SnPtS2Se2, ultrathin sheet, ε_yy = +2%, other strain components zero, y in-plane and ⊥ shortest lattice vector by rev-vdW-DF2 (remark: doubtful) => ionisation energy 5.56 eV
TiIrSi2 [P21/m], -1% biaxial strain in the (001) plane by r2SCAN => calculated E_gap 0.00 eV
AlTaSe4 [P-6m2], at p = 1.5 GPa by PBE+D3(BJ) => mean atomic volume 20.2 Å³ per atom
NaLaHf2O6 [I-42m], biaxial ε_∥ = +2%, (110) plane by PBE => electron band mass 1.51 m₀
ordered Ga0.25Al0.75N [Pm], ε_[100] = +1.2%, uniaxial by PET-OMAD-S (machine-learned potential) => E_strain 1.411 meV/atom, σ (uniaxial, tension positive) 3.542 GPa
BaSb2 [P6/mmm] by PW91 => heat of formation -0.67 eV/atom
ordered CdSe0.5Te0.5 [C222], C222 site ordering by LDA (remark: doubtful: it includes the strain energy of another functional's geometry) => heat of formation -0.42 eV/atom
ordered Ba0.5Sr0.5MnO3 [P-6m2], magnetic moments reversed on every other (0001) plane by PBE (remark: doubtful: it includes the strain energy of another functional's geometry) => energy relative to the FM-initialized state -187.0 meV per Mn atom
Sc3YBN5 [R3m] by WC (remark: doubtful: it includes the strain energy of another functional's geometry) => heat of formation -1.50 eV/atom
CoPt2Fe [R-3m] by PET-OMat-S (machine-learned potential) => wavenumber of the lowest-lying optical phonon at the Brillouin zone centre (negative if imaginary) 53.95 1/cm
Al2Sc4InGaN8 [Cmmm] by SevenNet-0 (machine-learned potential) => heat of formation -1.21 eV/atom
Cs2O [R-3m], [0001], [1-100] shear strain component = +1.5% by PET-MAD-S 1.6 (machine-learned potential) (remark: doubtful: it relaxed to a cell whose proportions differ from the given one's by over 8%) => E_strain 0.292 meV/atom, shear stress τ 0.034 GPa
rutile HfO2 [P42/mnm], +1.5% biaxial strain in the (001) plane by GW (G₀W₀@PBE) => calculated minimum direct band gap 5.303 eV [expt.: unstrained HfO2 (phase not stated): smallest direct gap = 5.9 eV]
ordered PbSnSe0.5S0.5Te [Pm], biaxial ε_∥ = -0.5%, (001) plane by PBE => mean atomic volume 30.9 Å³ per atom
ErCo6Al6 [Immm] by PBE => mean atomic volume 13.5 Å³ per atom
GeSSe [C2/m] by LDA (remark: without LO-TO splitting) => ω_max(Γ) 348 1/cm
GaAl2PAs2 [P3m1] by PBE => electron band mass 0.09 m₀
LiSbCr4O8 [Imm2] by PBE => calculated minimum direct band gap 1.277 eV
YScInAlO6 [R3], ε_[1-100] = -1.5%, uniaxial by PBE => electron band mass 0.46 m₀
SrCaMn2O5 [Pmmm] by WC => net spin moment 0.76 μ_B/atom
ordered In0.5GaAl0.5O3 [Cm], at p = 3 GPa by PBE => electron band mass 0.24 m₀
alpha-quartz SiO2 [P3221] by PBE => mean atomic volume 12.6 Å³ per atom [expt.: volume = 12.56 Å³/atom (diffraction)]
MgLiBi [P4/nmm] by PET-OMat-S (machine-learned potential) => heat of formation -0.35 eV/atom
wurtzite ZnSe, biaxial ε_∥ = +2%, (0001) plane by PBEsol (remark: without LO-TO splitting) => ω_max(Γ) 211 1/cm [expt.: unstrained ZnSe (zinc blende, F-43m): highest zone-centre phonon = 205 cm⁻¹ (powder, 300 K, Raman scattering)]